SmPd2P2 (space group I4/mmm, tetragonal); the Hubbard-I limit (on PBEsol, with multiplets scaled to measurement); E(empty 4f) − EF: 0.95 eV; Hubbard-I lanthanide valency: 3
Sm2Mo2C3 (space group C2/m, monoclinic); the Hubbard-I limit (on PBEsol, with multiplets scaled to measurement); E(empty 4f) − EF: 1.72 eV; Hubbard-I lanthanide valency: 3